Computed values

| crystal | space group | system | experimental value | method | remark | enthalpy of formation [eV per atom] |
|---|---|---|---|---|---|---|
| ordered TaWGe0.5Si3.5 | Cm | - | - | rSCAN | doubtful: it includes the strain energy of another functional's geometry | -0.29 |
| ordered GaSb0.25P0.75 | P-43m | - | - | PET-OMat-S (machine-learned potential) | - | -0.29 |
| CdLi | Fd-3m | - | - | PBE+D3(BJ) | doubtful: it includes the strain energy of another functional's geometry | -0.27 |
| ordered Sc0.875In0.125N | C2/m | - | - | SevenNet-0 (machine-learned potential) | - | -1.70 |
| ordered Hf0.5Ti0.5O2 | Pmc2_1 | - | HfTiO4 (orthorhombic alpha-PbO2 type, disordered, Pbcn): formation enthalpy -2034 kJ/mol, or -3.513 eV/atom (powder, 298 K, oxide-melt solution calorimetry with tabulated oxide enthalpies) | SevenNet-0 (machine-learned potential) | doubtful | -3.25 |
| Al3PtNiRu | C2/m | - | - | PET-OMat-S (machine-learned potential) | - | -0.79 |
| SiP | - | 2D slab | - | PET-OMAD-S (machine-learned potential) | - | -0.13 |
| ordered LiTa0.5Nb0.5O3 | R-3 | - | - | PBEsol | - | -2.72 |
| SnHfS2Se2 | Pm | - | - | r2SCAN+rVV10 | doubtful: it includes the strain energy of another functional's geometry | -1.06 |
| Al3As2PO12 | C2 | - | - | PBE | - | -2.21 |
| Al2CuMg | Cmcm | - | formation enthalpy -63.3 kJ/mol | PET-OMat-S (machine-learned potential) | - | -0.18 |
| thortveitite-type Sc2Si2O7 | - | - | - | PBEsol | - | -3.21 |
| Ti5C2N3 | Immm | - | - | PBE | - | -1.42 |
| PtTaSe4 | C2/c | - | - | SevenNet-0 (machine-learned potential) | doubtful: it includes the strain energy of another functional's geometry | -0.59 |
| Sn5SiGe6 | P31m | - | - | PET-OMAD-S (machine-learned potential) | - | 0.04 |
| ordered Ge1.5Si1.5N4 | Imm2 | - | - | PBE | doubtful: it includes the strain energy of another functional's geometry | -0.35 |
| BiBr3 | C2/m | - | BiBr3 (P21/c): formation enthalpy -271.96 kJ/mol (298 K) | PBE+D4 | doubtful: it includes the strain energy of another functional's geometry | -0.99 |
| ZrTiW12 | Cmmm | - | - | TPSS | doubtful: it includes the strain energy of another functional's geometry | 0.03 |
| SnCdAsP | Cc | - | - | PET-OMat-S (machine-learned potential) | - | -0.11 |
| BiSbSeTe2 | R3m | 2D slab, 1 layer | - | LDA | - | -0.11 |
| ordered WS0.5Se1.5 | C2/m | 2D slab, 1 layer | - | PBE+D3(BJ) | - | -0.54 |
| ZrTe5 | Cmcm | - | - | PBEsol | doubtful: it includes the strain energy of another functional's geometry | -0.50 |
| ordered InScSe1.5Te1.5 | Imm2 | - | - | PET-OMat-S (machine-learned potential) | - | -0.78 |
| TaYSi2 | Pmc2_1 | - | - | RPBE | doubtful: it includes the strain energy of another functional's geometry | -0.48 |